First-principles data

Calculations on a thin film exposing the (0001) face of titanium digermanide (thickness: approx. 11 Å) with HSE yield a computed band gap of 0.0 eV.
With HSE, we obtain for tetragonal BaAgSeF(100) (P4/nmm) (d_slab = 4.3 Å) a computed band gap of 2.1 eV.
Calculations on Pb2Sn4TeSSe4 (Cmmm) with HSE yield a computed band gap of 0.0 eV.
Calculations on Ca2Pd2Au3 (C2/m) with HSE yield a computed band gap of 0.0 eV.
Calculations on a two-dimensional structure of trigonal Sc4C2F3 (P-3m1) (1 ML) with r²SCAN yield a computed band gap of 0.0 eV.
Calculations on cubic chromium (Im-3m) with HLE17 yield a computed band gap of 0.0 eV. As measured, Cr (Im-3m) has a band gap of 0 eV (a metal, no gap).
Calculations on the (010) surface of SrCF (C2/m) (4.1 Å film) with LDA yield a computed band gap of 3.3 eV.
With HSE, we obtain for tetragonal CaMnFeSi2(100) (I-4m2) (d_slab = 7.7 Å) a computed band gap of 0.0 eV.
Calculations on tetragonal La3Cr2N6(101) (I4/mmm) (d_slab = 3.7 Å) with HSE yield a computed band gap of 0.0 eV.
Calculations on the (100) surface of MgTl2SiSe4 (I-42m) (11.9 Å film) with HSE yield a computed band gap of 1.4 eV.
With HSE, we obtain for monoclinic CdHg2C3N6 (C2/m) (remark: doubtful: two programs disagree under PBEsol) a computed band gap of 2.1 eV.
Calculations on monoclinic In5P2As2Sb(010) (Cm) (d_slab = 4.3 Å) with HISS yield a computed band gap of 2.4 eV.
With HSEsol, we obtain for hexagonal Ni2AuIn(10-10) (P6mm) (d_slab = 14.6 Å) a computed band gap of 0.0 eV.
With N12-SX, we obtain for tetragonal Ba4As2O(100) (I4mm) (d_slab = 12.6 Å) a computed band gap of 0.3 eV.
Calculations on tetragonal RbMgSb(100) (P4/nmm) (d_slab = 17.0 Å) with WC yield a computed band gap of 0.8 eV.
Calculations on monoclinic Pt4AuSn(001) (P2_1/m) (d_slab = 6.9 Å) with HSE yield a computed band gap of 0.0 eV.
Calculations on orthorhombic Cd2ZnS3(010) (Pmn2_1) (d_slab = 12.1 Å) with HSE03 yield a computed band gap of 2.5 eV.
Calculations on a thin film exposing the (0001) face of Ni2Sn3 (thickness ≈ 12 Å, Al substituted for the outermost Sn) with r²SCAN yield a computed band gap of 0.0 eV.
With HSE, we obtain for Mg2HfZn3 (P4/mmm) a computed band gap of 0.0 eV.
Calculations on tetragonal LaIr2Ge2(100) (P4/nmm) (d_slab = 6.4 Å) with r²SCAN yield a computed band gap of 0.0 eV. In the lab, bulk LaIr2Ge2 (P4/nmm) shows a band gap of 0 eV (a metal, no gap).
With r²SCAN, we obtain for the (100) surface of Ni4ZnAl (C2/m) (11.5 Å film) a computed band gap of 0.0 eV.
Calculations on hexagonal La3Ni2IrZn3 (P-6) with MS-B86bl yield a computed band gap of 0.0 eV.
With HSE, we obtain for tetragonal Sc5GeTe4(100) (I4/m) (d_slab = 9.1 Å) a computed band gap of 0.0 eV.
With HSE, we obtain for the (110) surface of Ag2SiAs2 (I-42d) (7.2 Å film) a computed band gap of 1.5 eV.
With HSE, we obtain for tetragonal lanthanum vanadate(001) (I4_1/a) (d_slab = 14.8 Å) a computed band gap of 4.6 eV. In the lab, bulk LaVO4 (monoclinic monazite, P21/c) shows a band gap of 3.5 eV (powder).
With LDA, we obtain for Au6Zn8Ga (R-3) a computed band gap of 0.0 eV.
Calculations on tetragonal Cs2TlCl5 (I4mm) with SOGGA yield a computed band gap of 2.4 eV.
Calculations on RhSeI (P21/m) with HSE06+D3 yield a computed band gap of 1.6 eV.
With BLYP, we obtain for orthorhombic K2TlBr3(100) (Immm) (d_slab = 9.3 Å) a computed band gap of 3.5 eV.
Calculations on tetragonal TaPt8 (I4/mmm) with BEEF-vdW yield a computed band gap of 0.0 eV.
With HSE, we obtain for a (001) film of MnNi2 (about 11 Å thick ({100} on the underlying cubic axes), with Co for the outermost Mn) a computed band gap of 0.0 eV.
Calculations on tetragonal VSnO4 (I4_1md) with PBEsol+DMFT yield a computed band gap of 0.6 eV.